Computed values

formula & space group & case & theory & result & experimental value \\
\hline
Ni2V3Si & Fd-3m & - & DFT-r2SCAN & calculated energy band gap 0.00 eV & - \\
BaCa2As2O8 & R-3 & - & DFT-r2SCAN & density ρ 4.68 g cm⁻³; decomposition energy ΔE_d (compound minus competing phases) 19 meV atom⁻¹; atomisation energy per atom 5.15 eV atom⁻¹ & - \\
CoLa2N3 & Immm & - & DFT-r2SCAN & density ρ 7.10 g cm⁻³; decomposition energy ΔE_d (compound minus competing phases) -30 meV atom⁻¹; atomisation energy per atom 5.56 eV atom⁻¹; Fermi-level density of states 0.25 per eV per atom & - \\
C5H5N3S3 & C2/c & (31-1) surface & r2SCAN+rVV10 & E_surf 0.22 J m-2 & - \\
Mn2CoS3 & P-4m2 & - & r2SCAN+rVV10 & density ρ 3.71 g cm⁻³; decomposition energy ΔE_d (compound minus competing phases) 9 meV atom⁻¹; atomisation energy per atom 4.42 eV atom⁻¹ & - \\
Mn2CuSrO5 & P2/c & - & r2SCAN+U & density ρ 5.45 g cm⁻³; decomposition energy ΔE_d (compound minus competing phases) 47 meV atom⁻¹ & - \\
MnCaS2 & C2/c & - & r2SCAN+rVV10 & formation energy per atom -1.74 eV atom⁻¹ & - \\
FeBiO3 & Cc & - & DFT-r2SCAN & atomic volume 14.7 Å³ per atom & FeBiO3 (R3c): volume 12.46 Å³/atom (298 K, diffraction) \\
Sr3WP4 & P63 & - & DFT-r2SCAN & calculated minimum direct band gap 1.18 eV & - \\
Ra2SiO4 & Pnma & - & DFT-HSE06 & formation energy per atom -2.97 eV atom⁻¹ & - \\
HfK2O3 & Pnma & - & DFT-r2SCAN & calculated energy band gap 4.31 eV & - \\
zavaritskite (BiOF) & P4/nmm & - & AFQMC on the volume (with the RPA's size correction) & B_0 (AFQMC) 102 GPa; V_0 (AFQMC) 14.33 Å³ per atom; volume correction ΔV/V from AFQMC -1.2 % & volume 14.66 Å³/atom (diffraction) \\
TiCaP2O6 & P1 & - & r2SCAN+U & density ρ 3.02 g cm⁻³; decomposition energy ΔE_d (compound minus competing phases) 223 meV atom⁻¹ & - \\
Al2MoTi5 & Amm2 & - & DFT-r2SCAN & density ρ 4.96 g cm⁻³; atomisation energy per atom 4.84 eV atom⁻¹; Fermi-level density of states 0.74 per eV per atom & - \\
VCrO3 & R3c & - & r2SCAN+U & density ρ 5.05 g cm⁻³ & - \\
BeCoW(101) slab & Imma & - & DFT-r2SCAN & E_surf 3.21 J m-2 & - \\